First-principles data

| Crystal | Symmetry | System | Theory | Volume [Å³ per atom] | measured |
|---|---|---|---|---|---|
| Al1 Ga1 In2 O6 | No. 146 | at a pressure of 2.5 GPa | r2SCAN | 10.5 | - |
| antifluorite Mg2Sn | Fm-3m | - | PBE | 26.3 | volume = 25.73 Å³/atom (diffraction) |
| In1 Se4 V1 | No. 14 | - | MACE-MPA-0 (machine-learned potential) | 22.4 | - |
| Cu1 Ru1 | No. 187 | - | PBE | 13.1 | - |